Simulation summary

W<sub>2</sub>C [R-3m]; DFT (r2SCAN); density 17.00 g cm⁻³; average nearest-neighbour interatomic distance 2.127 angstrom; a-axis length 2.954 angstrom; c-axis length 14.72 angstrom; mean distance d<sub>avg</sub> of the 3 nearest atoms from the W site 2.127 angstrom; vs lab value: W2C (hexagonal close-packed, P63/mmc): density = 17.2 g/cm³ (given as specific gravity)
Cr<sub>3</sub>V [Fm-3m]; DFT (r2SCAN); density 7.380 g cm⁻³; average nearest-neighbour interatomic distance 2.473 angstrom; a-axis length 5.711 angstrom; mean interatomic distance between vanadium and its 8 nearest neighbouring atoms 2.473 angstrom; mean interatomic distance between chromium and its 8 nearest neighbouring atoms 2.473 angstrom
Nb3C [Immm]; DFT (r2SCAN); density 7.791 g cm⁻³; average nearest-neighbour interatomic distance 2.171 angstrom; a-axis length 3.076 angstrom; lattice parameter b 4.598 angstrom; c-axis length 8.762 angstrom; mean distance d<sub>avg</sub> of the 2 nearest atoms from the Nb site 2.185 angstrom
RhHfP [P-62m]; DFT (r2SCAN); density 11.49 g cm⁻³; average nearest-neighbour interatomic distance 2.504 angstrom; a-axis length 6.451 angstrom; c-axis length 3.757 angstrom; mean distance d<sub>avg</sub> of the 11 nearest atoms from the Hf site 2.826 angstrom
Hg<sub>3</sub>PbMg<sub>2</sub>Se<sub>3</sub>Te<sub>3</sub> [Cm]; hybrid DFT (HSE06); density 6.279 g cm⁻³; average nearest-neighbour interatomic distance 2.703 angstrom; a-axis length 7.952 angstrom; lattice parameter b 13.78 angstrom; c-axis length 7.615 angstrom; interaxial angle β in the conventional cell 110.5 °
In<sub>3</sub>Fe [P4<sub>2</sub>/mnm]; DFT (r2SCAN) (remark: doubtful: a missing or small moment may come from starting with too little spin, or none); density 7.985 g cm⁻³; average nearest-neighbour interatomic distance 2.605 angstrom; a-axis length 6.819 angstrom; c-axis length 7.160 angstrom; mean distance d<sub>avg</sub> of the 9 nearest atoms from the Fe site 2.693 angstrom
Zr<sub>3</sub>La<sub>6</sub>O<sub>2</sub> [I4/mmm]; DFT (r2SCAN); density 6.022 g cm⁻³; average nearest-neighbour interatomic distance 2.670 angstrom; a-axis length 4.993 angstrom; c-axis length 25.20 angstrom; average Zr-site bond length (first coordination sphere) 3.409 angstrom
PtBe<sub>5</sub> [F-43m], (001) plane strained biaxially by -1.2%; DFT (r2SCAN); density 7.682 g cm⁻³; average nearest-neighbour interatomic distance 2.197 angstrom; minimum first-shell coordination distance d<sub>min</sub> of Be 2.073 angstrom; longest Be bond length in the first coordination shell 2.564 angstrom; (001) out-of-plane strain 0.308 %
In<sub>4</sub>P<sub>2</sub>AsSb [P-4m2]; DFT (r2SCAN); density 5.211 g cm⁻³; average nearest-neighbour interatomic distance 2.621 angstrom; a-axis length 4.327 angstrom; c-axis length 12.22 angstrom; mean distance d<sub>avg</sub> of the 4 nearest atoms from the In site 2.650 angstrom
InCr<sub>4</sub> [P-1]; DFT (r2SCAN); density 8.223 g cm⁻³; average nearest-neighbour interatomic distance 2.499 angstrom; mean interatomic distance between indium and its 14 nearest neighbouring atoms 2.782 angstrom
Al2Sc3N5 [C2/m]; hybrid DFT (HSE06); density 4.237 g cm⁻³; average nearest-neighbour interatomic distance 2.094 angstrom; a-axis length 10.15 angstrom; lattice parameter b 3.069 angstrom; c-axis length 7.495 angstrom; interaxial angle β in the conventional cell 119.7 °
Mo2O2Br7Cl [P1]; r2SCAN+D3(BJ); density 4.371 g cm⁻³; average nearest-neighbour interatomic distance 2.193 angstrom; a-axis length 6.550 angstrom; lattice parameter b 6.593 angstrom; c-axis length 7.917 angstrom; nearest-neighbor distance averaged over Cl atoms 2.305 angstrom
AuRaTeF [P4/nmm]; DFT (r2SCAN); density 9.158 g cm⁻³; average nearest-neighbour interatomic distance 2.816 angstrom; a-axis length 4.692 angstrom; c-axis length 9.383 angstrom; mean distance d<sub>avg</sub> of the 4 nearest atoms from the Te site 2.873 angstrom
SnBa<sub>3</sub>O [Imma]; DFT (r2SCAN); density 5.546 g cm⁻³; average nearest-neighbour interatomic distance 2.926 angstrom; a-axis length 7.731 angstrom; lattice parameter b 10.94 angstrom; c-axis length 7.745 angstrom; mean distance d<sub>avg</sub> of the 5 nearest atoms from the Sn site 3.745 angstrom; vs lab value: a = 7.676, b = 10.856, c = 7.676 Å (single crystal, 100 K, single-crystal XRD, on the paper's own axes)
SnIn<sub>2</sub>I<sub>4</sub> [C2/m], at 2 gigapascals; DFT (PBEsol); density 6.010 g cm⁻³; average nearest-neighbour interatomic distance 3.112 angstrom; minimum first-shell coordination distance d<sub>min</sub> of I 3.071 angstrom; longest I bond length in the first coordination shell 3.685 angstrom; volumetric change -21.06 %
Nb11Cu [Immm]; DFT (r2SCAN); density 8.566 g cm⁻³; average nearest-neighbour interatomic distance 2.804 angstrom; a-axis length 4.660 angstrom; lattice parameter b 6.557 angstrom; c-axis length 13.77 angstrom; mean distance d<sub>avg</sub> of the 8 nearest atoms from the Cu site 2.837 angstrom
Al<sub>4</sub>NP<sub>2</sub>Bi [Pmm2]; DFT (r2SCAN); density 4.180 g cm⁻³; average nearest-neighbour interatomic distance 2.263 angstrom; a-axis length 3.730 angstrom; lattice parameter b 3.773 angstrom; c-axis length 11.09 angstrom; average Al-site bond length (first coordination sphere) 2.219 angstrom
BiCuSrTe<sub>3</sub> [P2<sub>1</sub>/m]; DFT (PBEsol); density 6.684 g cm⁻³; average nearest-neighbour interatomic distance 2.905 angstrom; a-axis length 9.254 angstrom; lattice parameter b 4.325 angstrom; c-axis length 9.409 angstrom; interaxial angle β in the conventional cell 101.4 °
Ti<sub>4</sub>Se<sub>5</sub>Te<sub>3</sub> [P3m1]; r2SCAN+rVV10; density 5.512 g cm⁻³; average nearest-neighbour interatomic distance 2.643 angstrom; a-axis length 3.583 angstrom; c-axis length 26.26 angstrom; mean distance d<sub>avg</sub> of the 6 nearest atoms from the Ti site 2.654 angstrom
Zr<sub>2</sub>AsP [R3m]; DFT (PBEsol); density 6.341 g cm⁻³; average nearest-neighbour interatomic distance 2.615 angstrom; a-axis length 3.683 angstrom; mean distance d<sub>avg</sub> of the 6 nearest atoms from the Zr site 2.669 angstrom
MoTe<sub>2</sub> [Pnnm]; DFT (r2SCAN); density 8.118 g cm⁻³; average nearest-neighbour interatomic distance 2.687 angstrom; a-axis length 5.990 angstrom; lattice parameter b 6.813 angstrom; c-axis length 3.520 angstrom; mean distance d<sub>avg</sub> of the 6 nearest atoms from the Mo site 2.709 angstrom; vs lab value: MoTe2 (2H (α), P63/mmc): density = 7.8 g/cm³
Cd5S4Se [I-4]; DFT (r2SCAN); density 4.906 g cm⁻³; average nearest-neighbour interatomic distance 2.556 angstrom; a-axis length 9.372 angstrom; c-axis length 5.929 angstrom; mean distance d<sub>avg</sub> of the 4 nearest atoms from the Cd site 2.568 angstrom
K<sub>2</sub>PoI<sub>6</sub> [I4/m]; DFT (PBEsol); density 4.633 g cm⁻³; average nearest-neighbour interatomic distance 3.145 angstrom; a-axis length 7.877 angstrom; c-axis length 12.11 angstrom; mean distance d<sub>avg</sub> of the 8 nearest atoms from the K site 3.805 angstrom
CuTa<sub>2</sub>Zr<sub>2</sub> [I4/mmm]; DFT (r2SCAN); density 10.76 g cm⁻³; average nearest-neighbour interatomic distance 2.843 angstrom; a-axis length 3.324 angstrom; c-axis length 16.99 angstrom; mean distance d<sub>avg</sub> of the 8 nearest atoms from the Cu site 2.874 angstrom